First-principles data

We ran LDA on As1 In3 P2 in P3m1, #156 ((0001) plane strained biaxially by +1%) and found that its strain along the (0001) plane normal is -0.553 %.

When Y2SiGeO7 in Cm (-2% uniaxial strain along [010]) is calculated with r2SCAN, the strain energy is 1.729 meV per atom and the uniaxial stress (tension positive) is -1.835 GPa.

When Al1 In1 N6 Sc3 Y1 in Pmm2, #25 is calculated with LDA (remark: doubtful), the harmonic average of the effective mass of holes over crystal directions is 0.444 m0.

We ran r2SCAN on ordered In0.75Al0.25N in Pm, #6 (+1% axial strain in the [100] direction) and found that its harmonic average of the effective mass of holes over crystal directions is 0.268 m0, its strain energy is 0.954 meV per atom and its uniaxial stress (tension positive) is 2.305 GPa.

We ran GW (G0W0 from PBE) on Sn2Ge2SSe3 in Pm (at 1.5 GPa) and found that its theoretical energy band gap is 0.58 eV.

We ran PET-MAD-S 1.6 (machine-learned potential) on C2 Si1 W1 in P3m1, #156 and found that its average volume per atom is 11.4 Å³/atom.

When In1 S1 in P63/mmc, #194 (in the InSe lattice) is calculated with PBE+D3(BJ) (remark: without LO-TO splitting), the highest Γ-point phonon frequency is 262 cm^-1. Experimentally, unstrained In1 S1 (Pnnm) has a highest zone-centre phonon of 317.6 cm⁻¹ (single crystal, 300 K, Raman scattering).

We ran MACE-MPA-0 (machine-learned potential) on C2 Si1 Ti1 in P3m1, #156 and found that its formation energy is -0.17 eV/atom.

When B6 Eu2 Rh9 in P6/mmm, #191 is calculated with PBE+U, the average volume per atom is 14.0 Å³/atom.

We ran r2SCAN on antiperovskite Sc3InN and found that its average volume per atom is 17.7 Å³/atom. Measurements on it find a volume of 17.60 Å³/atom (diffraction).

When ordered Al0.75In0.25N in Pm-3m, #221 is calculated with PBEsol, the density is 5.438 g/cc, the nearest-neighbor distance averaged over all atoms is 2.126 Å, the unit cell dimension a is 4.252 Å and the average In-site bond length (6 nearest neighbors) is 2.126 Å.

We ran PET-OMat-S (machine-learned potential) on wurtzite InSb in P63mc, #186 (remark: without LO-TO splitting) and found that its highest Γ-point phonon frequency is 163 cm^-1. When InSb (zincblende, F-43m) is measured, the highest zone-centre phonon is 179.6 cm⁻¹ (300 K, polarized micro-Raman).